Relaxed structures from a DFT study of Pt on Hf's site in HfZrO4 (Cmmm)

They can include metastable forms and reference structures, such as a clean host or a free molecule. Learned potentials proposed many of the starting structures, and made any amorphous part.

A periodic cell (Hf23O96PtZr24, charge -2), relaxed in r2SCAN:
144
Lattice="-13.71 0 0 -6.855 -6.8707 9.7154 -6.855 6.8707 9.7154" pbc="T T T"
O -11.652 -0.001 0.002
O -8.954 -0.001 0
Hf -6.855 -0.001 0
O -4.756 0 0.001
O -2.059 -0.001 -0.001
Pt 0 -0.001 0.001
Zr -10.333 0.004 1.607
Zr -3.374 0.005 1.607
Hf -13.709 0 3.208
O -8.942 -0.007 3.227
Hf -6.854 -0.004 3.238
O -4.767 -0.006 3.227
O -15.798 -0.056 3.254
O -11.621 -0.055 3.253
O -6.855 -1.348 4.845
Zr -10.275 -0.002 4.847
Zr -3.435 -0.002 4.847
O -6.855 1.286 4.834
O -17.076 2.105 4.829
O -10.342 2.105 4.83
Zr -13.71 -3.415 4.858
O -10.274 -2.119 4.865
O -3.437 -2.119 4.865
O -13.71 -1.326 4.899
O -13.709 1.337 4.928
Zr -6.854 3.443 4.883
O -8.235 3.236 6.425
O -5.474 3.231 6.424
O -8.199 -3.46 6.479
O -5.51 -3.461 6.479
Hf -17.14 -3.446 6.48
O -15.058 -3.438 6.485
O -12.361 -3.438 6.485
Hf -10.28 -3.445 6.48
O -15.797 -0.01 6.482
Hf -13.71 0.001 6.476
O -11.622 -0.009 6.482
O -8.938 -0.013 6.475
Hf -6.855 -0.024 6.472
O -4.772 -0.012 6.474
Hf -17.145 3.407 6.472
Hf -10.275 3.408 6.472
O -15.057 3.455 6.48
O -12.362 3.455 6.48
O -6.848 5.244 7.551
O -6.855 -5.572 8.102
O -13.71 -5.542 8.111
O -17.139 -4.756 8.102
O -10.281 -4.756 8.102
Zr -6.854 -3.491 8.119
Zr -13.709 -3.438 8.107
O -17.138 -2.119 8.099
O -10.282 -2.119 8.1
O -6.854 -1.353 8.099
O -13.709 -1.33 8.114
Zr -17.138 -0.008 8.094
Zr -10.282 -0.007 8.094
O -13.71 1.327 8.107
O -6.855 1.259 8.081
O -17.116 2.101 8.109
O -10.304 2.101 8.109
Zr -13.71 3.439 8.076
Zr -6.854 3.384 8.082
O -17.169 4.748 8.077
O -10.252 4.748 8.077
O -13.709 5.553 8.101
O -19.216 -3.424 9.727
Hf -17.141 -3.444 9.722
O -15.059 -3.447 9.722
O -12.361 -3.448 9.722
Hf -10.278 -3.443 9.722
O -8.203 -3.423 9.726
O -18.48 0 9.716
O -15.792 -0.001 9.716
Hf -13.71 -0.001 9.716
O -11.627 0 9.716
O -8.939 -0.001 9.716
Hf -6.855 -0.001 9.716
O -19.216 3.42 9.705
Hf -17.141 3.442 9.71
O -15.059 3.446 9.709
O -12.361 3.446 9.71
Hf -10.278 3.442 9.71
O -8.204 3.422 9.704
O -13.71 -5.554 11.33
Zr -20.565 -3.385 11.35
O -17.116 -2.102 11.323
O -10.304 -2.102 11.322
O -13.71 -1.329 11.324
Zr -17.137 0.006 11.338
Zr -10.282 0.006 11.338
O -13.71 1.329 11.318
O -20.565 1.351 11.333
O -17.138 2.118 11.332
O -10.281 2.118 11.332
Zr -13.71 3.436 11.324
Zr -20.565 3.488 11.312
O -17.138 4.755 11.33
O -10.281 4.755 11.329
O -13.71 5.54 11.321
O -20.565 5.57 11.33
O -17.168 -4.749 11.354
O -10.251 -4.749 11.355
Zr -13.71 -3.441 11.355
O -20.564 -1.261 11.35
O -20.567 -5.243 11.885
O -15.797 0.008 12.949
O -11.622 0.008 12.949
O -15.058 3.437 12.947
O -12.361 3.437 12.946
O -15.057 -3.456 12.951
O -12.362 -3.456 12.951
Hf -17.145 -3.409 12.96
Hf -10.275 -3.408 12.96
O -21.946 -3.232 13.007
O -19.184 -3.235 13.007
O -22.648 0.011 12.957
Hf -20.564 0.021 12.96
O -18.481 0.012 12.957
Hf -13.709 -0.003 12.956
Hf -17.14 3.444 12.952
Hf -10.28 3.444 12.952
O -21.909 3.459 12.952
O -19.22 3.458 12.952
Zr -20.565 -3.446 14.548
O -13.71 -1.339 14.505
O -13.71 1.324 14.532
O -17.077 -2.106 14.601
O -10.344 -2.106 14.602
O -20.565 -1.288 14.598
Zr -23.984 0.001 14.584
Zr -17.145 0.001 14.585
O -20.565 1.346 14.586
O -23.983 2.118 14.566
O -17.145 2.118 14.566
Zr -13.71 3.413 14.573
O -22.652 0.005 16.205
Hf -20.565 0.003 16.193
O -18.478 0.006 16.204
Hf -13.71 -0.002 16.223
O -15.798 0.052 16.179
O -11.621 0.056 16.177
Zr -24.046 -0.006 17.825
Zr -17.087 -0.005 17.825

A periodic cell (Hf23O96PtZr24, charge -4), relaxed in r2SCAN:
144
Lattice="-13.71 0 0 -6.855 -6.8707 9.7154 -6.855 6.8707 9.7154" pbc="T T T"
O -2.179 -0.114 0.215
Zr -10.391 0.005 1.561
Zr -3.566 -0.007 1.633
Hf -13.756 0.023 3.137
O -15.846 0.016 3.239
O -8.959 0.014 3.233
O -11.642 0.021 3.264
Hf -6.912 0.012 3.252
O -4.827 0.012 3.318
Zr -13.723 -3.401 4.845
O -17.09 -2.107 4.833
O -6.919 -1.32 4.838
Zr -10.293 0.016 4.824
O -6.887 1.313 4.848
O -17.096 2.112 4.847
Zr -6.847 -3.443 4.874
O -10.294 -2.105 4.853
O -13.73 -1.32 4.897
Zr -17.117 0.006 4.853
O -13.727 1.357 4.898
O -10.31 2.124 4.854
O -5.492 -3.227 6.416
Hf -13.71 0.018 6.449
O -8.227 3.328 6.44
O -5.476 3.273 6.421
O -8.22 -3.456 6.479
Hf -17.161 -3.401 6.476
O -15.064 -3.419 6.479
O -12.375 -3.423 6.478
Hf -10.3 -3.418 6.475
O -15.796 0.01 6.497
O -11.633 0.018 6.479
O -8.947 0.008 6.477
Hf -6.856 -0.014 6.482
O -4.773 -0.002 6.477
Hf -17.147 3.443 6.472
O -15.055 3.45 6.482
O -12.361 3.459 6.489
Hf -10.272 3.457 6.478
O -6.198 -5.335 7.728
O -6.738 5.301 7.707
O -13.717 -5.526 8.1
O -17.115 -4.724 8.078
O -10.345 -4.716 8.1
Zr -6.88 -3.471 8.118
Zr -13.726 -3.423 8.092
O -17.118 -2.092 8.108
O -10.307 -2.086 8.081
O -13.714 -1.313 8.098
O -6.854 -1.324 8.083
Zr -17.152 0.015 8.1
Zr -10.28 0.024 8.085
O -13.711 1.34 8.105
O -6.857 1.272 8.09
O -17.116 2.118 8.105
O -10.304 2.133 8.107
Zr -13.715 3.449 8.093
Zr -6.849 3.423 8.099
O -17.137 4.751 8.082
O -10.225 4.781 8.086
O -13.716 5.553 8.094
Pt -7.56 -6.069 8.99
O -15.787 -6.865 9.705
Hf -13.727 -6.863 9.703
O -19.212 -3.367 9.726
Hf -17.153 -3.433 9.713
O -15.062 -3.43 9.722
O -12.377 -3.4 9.716
Hf -10.287 -3.399 9.72
O -18.479 0.003 9.719
O -15.787 0.01 9.709
Hf -13.71 0.007 9.709
O -11.634 0.007 9.706
O -8.946 -0.001 9.711
Hf -6.859 -0.024 9.721
O -19.205 3.401 9.714
O -8.209 3.438 9.715
Hf -17.144 3.464 9.711
O -15.056 3.456 9.721
O -12.362 3.458 9.708
Hf -10.275 3.48 9.714
O -18.411 6.856 9.703
O -8.241 -3.223 9.755
O -13.699 -5.538 11.328
O -17.159 -4.737 11.336
O -10.297 -4.74 11.321
Zr -20.572 -3.445 11.332
Zr -13.711 -3.426 11.341
O -17.115 -2.1 11.333
O -13.712 -1.316 11.326
Zr -17.118 0.009 11.342
Zr -10.297 0.012 11.337
O -20.569 1.312 11.32
O -13.705 1.338 11.317
O -17.117 2.119 11.324
O -10.292 2.118 11.313
Zr -13.706 3.445 11.341
Zr -20.557 3.493 11.325
O -17.154 4.752 11.348
O -13.693 5.555 11.332
O -10.334 -2.094 11.35
O -20.544 -1.287 11.362
O -10.349 4.742 11.369
O -20.576 -5.398 11.536
O -20.543 5.413 11.592
O -15.063 -3.446 12.946
O -22.636 0.012 12.923
Hf -20.561 0.037 12.934
O -18.484 0.019 12.923
O -15.794 0.018 12.949
O -11.618 0.022 12.947
O -15.059 3.45 12.941
O -12.364 -3.457 12.95
O -19.207 -3.353 12.98
Hf -17.146 -3.427 12.953
Hf -10.278 -3.439 12.953
O -21.928 -3.346 12.98
Hf -13.707 0.01 12.974
O -21.932 3.348 12.973
O -19.202 3.356 12.988
Hf -17.144 3.43 12.953
O -12.366 3.437 12.957
Hf -10.278 3.412 12.959
O -13.7 -1.34 14.511
O -13.691 1.346 14.527
Zr -20.565 -3.425 14.567
Zr -13.708 -3.421 14.59
O -17.143 -2.109 14.569
O -10.276 -2.123 14.561
O -20.544 -1.299 14.582
Zr -23.939 -0.005 14.593
Zr -17.193 0.008 14.595
O -20.55 1.336 14.591
O -17.136 2.125 14.582
O -10.315 2.117 14.598
O -11.574 -0.12 16.099
O -15.785 -0.039 16.055
O -22.616 0.017 16.187
Hf -20.541 0.017 16.193
O -18.455 0.024 16.23
Hf -13.694 -0.002 16.25
Zr -24.106 0.025 17.829
Zr -16.928 0.058 17.847
O -18.504 0.011 19.386

A periodic cell (Hf23O96PtZr24, charge -3, atomic moments summing to 0.9 μB), relaxed in r2SCAN:
144
Lattice="-13.71 0 0 -6.855 -6.8707 9.7154 -6.855 6.8707 9.7154" pbc="T T T"
O -11.582 0.001 0
O -8.928 0 0
Hf -6.855 0 0
O -4.782 0 0
Zr -10.334 0.004 1.593
Zr -3.375 0.004 1.593
Hf -13.71 -0.016 3.203
O -8.935 -0.003 3.238
Hf -6.855 0.005 3.241
O -4.775 -0.003 3.237
O -15.802 -0.041 3.258
O -11.618 -0.042 3.258
O -6.855 -1.333 4.843
Zr -10.274 0 4.837
Zr -3.436 0 4.837
O -6.855 1.302 4.833
O -17.077 2.108 4.83
O -10.342 2.108 4.83
Zr -13.71 -3.427 4.857
O -17.131 -2.117 4.857
O -10.289 -2.117 4.857
O -13.71 -1.336 4.907
O -13.71 1.336 4.939
Zr -6.855 3.456 4.891
O -8.238 3.237 6.428
O -5.472 3.236 6.428
Hf -17.142 -3.437 6.478
O -15.058 -3.441 6.487
O -12.361 -3.442 6.487
Hf -10.277 -3.437 6.478
O -8.21 -3.398 6.46
O -5.5 -3.399 6.46
O -15.797 -0.01 6.484
Hf -13.71 -0.004 6.474
O -11.623 -0.01 6.484
O -8.939 -0.006 6.475
Hf -6.855 -0.007 6.473
O -4.771 -0.005 6.475
Hf -17.144 3.409 6.472
Hf -10.275 3.41 6.472
O -15.057 3.452 6.478
O -12.363 3.451 6.478
O -6.855 5.247 7.549
O -6.855 -5.467 7.952
O -13.71 -5.543 8.105
O -17.142 -4.75 8.096
O -10.278 -4.75 8.096
Zr -6.855 -3.471 8.107
Zr -13.71 -3.442 8.105
O -17.131 -2.114 8.102
O -10.29 -2.114 8.102
O -13.71 -1.332 8.116
O -6.854 -1.323 8.091
Zr -17.138 -0.005 8.09
Zr -10.282 -0.005 8.09
O -13.71 1.327 8.108
O -6.855 1.273 8.085
O -17.112 2.102 8.109
O -10.308 2.102 8.109
Zr -13.71 3.439 8.074
Zr -6.855 3.399 8.094
O -17.163 4.744 8.077
O -10.258 4.744 8.077
O -13.71 5.547 8.1
O -8.983 -6.87 9.714
Pt -6.855 -6.868 9.71
O -19.211 -3.409 9.723
Hf -17.143 -3.445 9.72
O -15.058 -3.447 9.722
O -12.362 -3.447 9.722
Hf -10.277 -3.445 9.72
O -8.209 -3.409 9.722
O -18.479 0 9.716
O -15.792 0 9.715
Hf -13.71 0 9.715
O -11.628 0 9.716
O -8.941 0 9.715
Hf -6.855 0 9.716
O -19.211 3.409 9.709
Hf -17.143 3.445 9.711
O -15.058 3.448 9.709
O -12.361 3.448 9.709
Hf -10.277 3.445 9.711
O -8.209 3.41 9.708
O -13.71 -5.547 11.331
Zr -20.565 -3.401 11.338
O -17.112 -2.102 11.322
O -10.308 -2.102 11.322
O -20.565 -1.273 11.346
O -13.71 -1.326 11.323
Zr -17.138 0.005 11.341
Zr -10.281 0.005 11.341
O -20.566 1.324 11.339
O -13.71 1.333 11.314
O -17.13 2.114 11.329
O -10.289 2.115 11.329
Zr -13.71 3.443 11.326
Zr -20.565 3.474 11.324
O -17.142 4.75 11.335
O -10.278 4.75 11.335
O -13.71 5.543 11.326
O -17.162 -4.744 11.354
O -10.258 -4.744 11.354
Zr -13.71 -3.439 11.357
O -20.565 5.47 11.474
O -20.563 -5.252 11.877
O -15.797 0.01 12.947
O -11.623 0.011 12.947
O -15.059 3.442 12.944
O -12.361 3.442 12.944
O -15.057 -3.452 12.953
O -12.363 -3.452 12.953
Hf -17.144 -3.41 12.959
Hf -10.276 -3.41 12.959
O -21.947 -3.239 13.002
O -19.182 -3.239 13.003
O -22.649 0.005 12.956
Hf -20.565 0.008 12.957
O -18.481 0.006 12.956
Hf -13.71 0.005 12.957
O -21.92 3.4 12.971
O -19.21 3.4 12.971
Hf -17.142 3.437 12.953
Hf -10.278 3.437 12.953
Zr -20.565 -3.456 14.541
O -13.71 -1.336 14.491
O -13.71 1.336 14.524
O -17.078 -2.108 14.6
O -10.342 -2.108 14.6
O -20.565 -1.302 14.597
Zr -23.984 0.001 14.593
Zr -17.145 0.001 14.593
O -20.565 1.333 14.588
O -17.131 2.117 14.573
O -10.288 2.117 14.573
Zr -13.71 3.427 14.574
O -22.645 0.004 16.193
Hf -20.565 -0.005 16.19
O -18.486 0.004 16.192
O -15.802 0.041 16.173
Hf -13.71 0.015 16.228
O -11.618 0.041 16.172
Zr -24.045 -0.004 17.837
Zr -17.087 -0.004 17.837

A periodic cell (Hf23O96PtZr24, charge -1, atomic moments summing to 0.9 μB), relaxed in r2SCAN:
144
Lattice="-13.71 0 0 -6.855 -6.8707 9.7154 -6.855 6.8707 9.7154" pbc="T T T"
O -11.652 0 0.001
O -8.953 0 0
Hf -6.855 0 0
O -4.757 0 0
O -2.058 0 -0.001
Pt 0 0 0
Zr -10.317 0.002 1.614
Zr -3.391 0.003 1.614
O -15.794 -0.024 3.25
Hf -13.71 0.014 3.215
O -11.626 -0.024 3.249
O -8.94 -0.005 3.23
Hf -6.855 -0.009 3.237
O -4.77 -0.005 3.229
O -6.855 1.303 4.849
O -17.12 2.109 4.848
O -10.299 2.109 4.848
Zr -13.71 -3.419 4.855
O -10.276 -2.116 4.861
O -3.434 -2.116 4.861
O -13.71 -1.321 4.875
O -6.855 -1.337 4.853
Zr -10.275 -0.001 4.852
Zr -3.436 -0.001 4.852
O -13.71 1.335 4.869
Zr -6.855 3.424 4.862
O -8.2 -3.452 6.482
O -5.51 -3.453 6.482
Hf -17.139 -3.44 6.479
O -15.057 -3.434 6.479
O -12.363 -3.434 6.479
Hf -10.281 -3.439 6.479
O -15.794 0.001 6.478
Hf -13.71 0.007 6.467
O -11.626 0.001 6.477
O -8.938 -0.008 6.478
Hf -6.855 -0.016 6.483
O -4.772 -0.008 6.478
Hf -17.14 3.426 6.475
O -15.055 3.442 6.482
O -12.365 3.442 6.482
Hf -10.28 3.426 6.475
O -8.212 3.367 6.456
O -5.498 3.366 6.456
O -6.853 5.425 7.891
O -6.855 -5.565 8.11
O -13.71 -5.543 8.105
O -17.137 -4.756 8.099
O -10.283 -4.756 8.099
Zr -6.855 -3.468 8.115
Zr -13.71 -3.431 8.096
O -17.136 -2.114 8.098
O -10.284 -2.114 8.098
O -13.71 -1.32 8.097
O -6.855 -1.34 8.1
Zr -17.137 -0.002 8.096
Zr -10.283 -0.002 8.096
O -13.71 1.325 8.1
O -6.855 1.293 8.089
O -17.13 2.108 8.1
O -10.29 2.108 8.1
Zr -13.71 3.438 8.097
Zr -6.855 3.425 8.088
O -17.148 4.753 8.089
O -10.273 4.753 8.089
O -13.71 5.552 8.099
O -19.216 -3.423 9.722
Hf -17.14 -3.439 9.718
O -15.057 -3.436 9.715
O -12.363 -3.436 9.715
Hf -10.28 -3.439 9.718
O -8.204 -3.423 9.721
O -18.481 0 9.716
O -15.79 0 9.716
Hf -13.71 0 9.716
O -11.63 0 9.716
O -8.939 0 9.716
Hf -6.855 0 9.716
O -19.216 3.423 9.71
Hf -17.14 3.439 9.713
O -15.057 3.436 9.716
O -12.363 3.436 9.717
Hf -10.28 3.439 9.713
O -8.204 3.424 9.71
O -13.71 -5.552 11.332
O -17.148 -4.753 11.343
O -10.272 -4.753 11.343
Zr -20.565 -3.425 11.344
Zr -13.71 -3.438 11.335
O -17.13 -2.108 11.332
O -10.29 -2.108 11.332
O -20.565 -1.293 11.343
O -13.71 -1.325 11.331
Zr -17.137 0.003 11.335
Zr -10.283 0.003 11.335
O -20.565 1.34 11.331
O -13.71 1.32 11.334
O -17.136 2.114 11.334
O -10.284 2.114 11.334
Zr -13.71 3.431 11.335
Zr -20.565 3.468 11.316
O -17.137 4.756 11.332
O -10.283 4.756 11.332
O -13.71 5.543 11.326
O -20.565 5.565 11.321
O -20.566 -5.425 11.54
O -15.055 -3.442 12.949
O -12.365 -3.442 12.949
Hf -20.565 0.016 12.949
O -21.91 3.453 12.95
O -19.22 3.452 12.949
O -21.922 -3.366 12.975
O -19.208 -3.367 12.975
Hf -17.14 -3.426 12.956
Hf -10.28 -3.426 12.956
O -22.647 0.008 12.953
O -18.482 0.009 12.953
O -15.794 -0.001 12.954
Hf -13.71 -0.006 12.964
O -11.626 -0.001 12.954
Hf -17.139 3.44 12.952
O -15.057 3.434 12.953
O -12.363 3.434 12.952
Hf -10.281 3.44 12.952
Zr -20.565 -3.424 14.569
O -17.121 -2.109 14.583
O -10.3 -2.109 14.583
O -20.565 -1.303 14.582
O -13.71 -1.335 14.563
Zr -23.984 0.002 14.579
Zr -17.145 0.001 14.579
O -20.565 1.337 14.578
O -13.71 1.321 14.556
O -23.986 2.116 14.57
O -17.143 2.116 14.57
Zr -13.71 3.419 14.577
O -22.65 0.005 16.202
Hf -20.565 0.009 16.194
O -18.48 0.005 16.201
O -15.794 0.024 16.182
Hf -13.71 -0.014 16.216
O -11.626 0.025 16.182
Zr -24.029 -0.002 17.817
Zr -17.102 -0.002 17.818

A periodic cell (Hf23O96PtZr24, charge +1, atomic moments summing to 0.9 μB), relaxed in r2SCAN with forces of up to 0.11 eV/Å left:
144
Lattice="-13.71 0 0 -6.855 -6.8707 9.7154 -6.855 6.8707 9.7154" pbc="T T T"
O -11.737 0 0
O -8.973 0 0
Hf -6.855 0 0
O -4.738 0 0
O -1.973 0 0
Pt 0 0 0
Zr -10.281 0 1.648
Zr -3.43 0 1.647
O -15.785 0.001 3.24
Hf -13.71 0 3.241
O -11.635 0.001 3.24
O -8.944 0 3.234
Hf -6.855 0 3.235
O -4.766 0 3.234
O -13.71 -1.319 4.843
O -13.71 1.318 4.842
Zr -6.855 -3.435 4.861
O -10.278 -2.112 4.862
O -3.432 -2.112 4.862
O -6.855 -1.322 4.856
Zr -17.134 0 4.871
Zr -10.286 0 4.871
O -6.855 1.323 4.856
O -10.278 2.112 4.862
O -3.432 2.112 4.862
Zr -6.855 3.436 4.862
O -8.197 -3.459 6.487
O -5.513 -3.459 6.487
Hf -17.138 -3.439 6.477
O -15.056 -3.437 6.475
O -12.364 -3.438 6.475
Hf -10.282 -3.439 6.477
O -15.791 0 6.479
Hf -13.71 0 6.476
O -11.629 0 6.479
O -8.937 0 6.479
Hf -6.855 0 6.473
O -4.774 0 6.478
Hf -17.138 3.439 6.477
O -15.056 3.438 6.474
O -12.364 3.438 6.475
Hf -10.282 3.439 6.477
O -8.197 3.46 6.488
O -5.513 3.459 6.488
O -13.71 -5.551 8.1
O -17.146 -4.768 8.102
O -10.274 -4.768 8.101
Zr -13.71 -3.434 8.096
Zr -6.855 -3.425 8.108
O -17.138 -2.115 8.095
O -10.283 -2.115 8.095
O -13.71 -1.321 8.093
O -6.855 -1.325 8.096
Zr -17.137 0 8.101
Zr -10.283 0 8.101
O -13.71 1.321 8.093
O -6.855 1.325 8.096
O -17.137 2.115 8.095
O -10.283 2.115 8.095
Zr -13.71 3.434 8.096
Zr -6.855 3.424 8.109
O -17.147 4.768 8.102
O -10.274 4.768 8.102
O -13.71 5.551 8.1
O -6.855 -5.576 8.153
O -6.855 5.577 8.155
O -19.219 -3.427 9.716
Hf -17.135 -3.433 9.716
O -15.056 -3.436 9.715
O -12.364 -3.436 9.716
Hf -10.285 -3.433 9.715
O -8.201 -3.427 9.715
O -18.485 0 9.716
O -15.791 0 9.716
Hf -13.71 0 9.716
O -11.629 0 9.715
O -8.935 0 9.715
Hf -6.855 0 9.716
O -19.219 3.427 9.716
Hf -17.135 3.433 9.716
O -15.056 3.437 9.715
O -12.364 3.436 9.716
Hf -10.285 3.433 9.716
O -8.201 3.428 9.715
O -20.565 -5.577 11.276
O -13.71 -5.551 11.331
O -17.146 -4.768 11.329
O -10.273 -4.768 11.329
Zr -20.565 -3.424 11.323
Zr -13.71 -3.433 11.335
O -17.137 -2.115 11.336
O -10.283 -2.115 11.336
O -20.565 -1.325 11.335
O -13.71 -1.321 11.338
Zr -17.137 0 11.33
Zr -10.283 0 11.33
O -20.565 1.325 11.335
O -13.71 1.321 11.338
O -17.137 2.115 11.336
O -10.282 2.115 11.336
Zr -20.565 3.426 11.323
Zr -13.71 3.434 11.335
O -17.146 4.768 11.33
O -10.274 4.768 11.329
O -20.565 5.577 11.278
O -13.71 5.551 11.331
O -21.907 -3.459 12.943
O -19.223 -3.46 12.943
O -21.907 3.459 12.944
O -19.223 3.459 12.944
Hf -17.138 -3.439 12.954
O -15.056 -3.437 12.956
O -12.364 -3.438 12.956
Hf -10.282 -3.439 12.954
O -22.646 0 12.953
Hf -20.565 0 12.958
O -18.483 0 12.953
O -15.791 0 12.952
Hf -13.71 0 12.955
O -11.629 0 12.952
Hf -17.138 3.439 12.954
O -15.056 3.438 12.956
O -12.364 3.438 12.956
Hf -10.282 3.439 12.954
Zr -20.565 -3.435 14.569
O -17.142 -2.112 14.569
O -10.278 -2.112 14.569
O -20.565 -1.323 14.575
O -13.71 -1.318 14.588
Zr -17.134 0 14.56
Zr -10.286 0 14.56
O -20.565 1.323 14.575
O -13.71 1.319 14.588
O -17.142 2.112 14.569
O -10.278 2.112 14.569
Zr -20.565 3.435 14.57
O -22.654 0 16.197
Hf -20.565 0 16.196
O -18.475 0 16.197
O -15.785 -0.001 16.191
Hf -13.71 0.001 16.19
O -11.635 -0.001 16.191
Zr -23.99 0 17.784
Zr -17.139 0 17.784

A periodic cell (Hf11O48PtZr12, charge +2, net moment 2 μB), relaxed in HSE06 with forces of up to 0.18 eV/Å left:
72
Lattice="6.855 -6.8707 0 -6.855 -6.8707 0 0 0 -9.7154" pbc="T T T"
O 0.001 -12.482 -8.222
O 0.001 -1.262 -8.222
Zr 0.001 -10.268 -8.112
O -3.435 -8.969 -8.101
O 3.436 -8.969 -8.101
O 0.001 -8.198 -8.098
Zr -3.412 -6.872 -8.071
Zr 3.413 -6.872 -8.071
O 0.001 -5.546 -8.098
O -3.435 -4.776 -8.101
O 3.437 -4.775 -8.101
Zr 0.001 -3.476 -8.113
O -1.324 -10.346 -6.49
O 1.325 -10.347 -6.49
O -4.779 -6.872 -6.488
O -2.104 -6.872 -6.483
Hf 0 -6.872 -6.47
O 2.105 -6.872 -6.483
O 4.781 -6.872 -6.488
Hf -3.427 -3.437 -6.48
O -1.324 -3.398 -6.49
O 1.325 -3.397 -6.49
Hf 3.428 -3.437 -6.48
Hf 0.001 -0.001 -6.457
O 0.001 -12.432 -4.858
Zr 0.001 -10.307 -4.858
O -3.407 -8.975 -4.858
O 3.408 -8.975 -4.858
O 0.001 -8.203 -4.858
Zr -3.446 -6.872 -4.857
Zr 3.447 -6.872 -4.858
O 0.001 -5.542 -4.858
O -3.407 -4.769 -4.858
O 3.408 -4.769 -4.858
Zr 0.001 -3.437 -4.858
O 0.001 -1.312 -4.858
Hf 0 -0.001 -3.258
O -1.323 -10.347 -3.226
O 1.326 -10.346 -3.226
O -4.779 -6.872 -3.228
O -2.103 -6.872 -3.233
Hf 0.001 -6.872 -3.246
O 2.105 -6.872 -3.233
O 4.78 -6.872 -3.228
Hf -3.427 -3.437 -3.236
O -1.323 -3.397 -3.226
O 1.325 -3.398 -3.226
Hf 3.428 -3.437 -3.236
Zr 0.001 -10.268 -1.604
O -3.435 -8.968 -1.615
O 3.436 -8.969 -1.615
O 0.001 -8.198 -1.618
Zr -3.412 -6.872 -1.646
Zr 3.414 -6.872 -1.645
O 0.001 -5.546 -1.618
O -3.435 -4.776 -1.615
O 3.436 -4.776 -1.615
Zr 0 -3.476 -1.603
O 0.001 -12.482 -1.494
O 0.001 -1.262 -1.494
O -1.331 -10.294 0
O 1.333 -10.294 0
O -4.918 -6.872 -0.001
O -2.125 -6.872 -0.001
Hf 0.001 -6.872 0
O 2.126 -6.872 0
O 4.92 -6.872 0
O -1.331 -3.45 0
O 1.333 -3.45 0
Hf -3.427 -3.437 0
Hf 3.428 -3.437 -0.001
Pt 0.001 -0.002 -0.001

A periodic cell (Hf11O48PtZr12, charge +1, net moment 1 μB), relaxed in HSE06 with forces of up to 0.16 eV/Å left:
72
Lattice="6.855 -6.8707 0 -6.855 -6.8707 0 0 0 -9.7154" pbc="T T T"
O 0.001 -12.453 -8.18
O 0 -1.29 -8.182
Zr 0 -10.302 -8.109
O -3.441 -8.97 -8.102
O 3.442 -8.97 -8.101
O 0.001 -8.202 -8.1
Zr -3.432 -6.872 -8.069
Zr 3.433 -6.872 -8.069
O 0.001 -5.543 -8.101
O -3.44 -4.774 -8.102
O 3.442 -4.774 -8.101
Zr 0.001 -3.442 -8.108
O -1.328 -10.334 -6.486
O 1.33 -10.334 -6.486
O -4.771 -6.872 -6.475
O -2.101 -6.872 -6.487
Hf 0 -6.871 -6.477
O 2.103 -6.872 -6.486
O 4.772 -6.872 -6.474
Hf -3.426 -3.437 -6.478
O -1.329 -3.41 -6.486
O 1.33 -3.41 -6.486
Hf 3.428 -3.437 -6.477
Hf 0 -0.001 -6.485
O 0.001 -12.429 -4.858
Zr 0.001 -10.313 -4.858
O -3.41 -8.977 -4.858
O 3.411 -8.977 -4.858
O 0.001 -8.203 -4.858
Zr -3.433 -6.872 -4.86
Zr 3.435 -6.872 -4.857
O 0.001 -5.541 -4.858
O -3.41 -4.768 -4.858
O 3.412 -4.768 -4.858
Zr 0.001 -3.431 -4.859
O 0.001 -1.315 -4.858
O -1.328 -10.334 -3.23
O 1.33 -10.334 -3.23
O -4.77 -6.872 -3.242
O -2.101 -6.872 -3.23
Hf 0.001 -6.872 -3.24
O 2.102 -6.872 -3.23
O 4.773 -6.872 -3.241
Hf -3.427 -3.437 -3.239
O -1.328 -3.41 -3.23
O 1.33 -3.41 -3.231
Hf 3.428 -3.437 -3.239
Hf 0.002 -0.002 -3.231
Zr 0.001 -10.302 -1.606
O -3.44 -8.97 -1.615
O 3.442 -8.97 -1.614
O 0.001 -8.202 -1.616
Zr -3.431 -6.872 -1.646
Zr 3.434 -6.872 -1.647
O 0.001 -5.543 -1.616
O -3.44 -4.774 -1.615
O 3.442 -4.774 -1.615
Zr 0.001 -3.442 -1.608
O 0.001 -12.454 -1.536
O 0.001 -1.29 -1.534
O -1.334 -10.295 -0.001
O 1.336 -10.295 0
Pt -6.854 -6.869 0
O -4.907 -6.872 0
O -2.135 -6.872 0
Hf 0.001 -6.872 0
O 2.137 -6.872 0
O 4.908 -6.872 0
Hf -3.427 -3.437 0
O -1.333 -3.449 -0.001
O 1.335 -3.449 0
Hf 3.428 -3.437 0
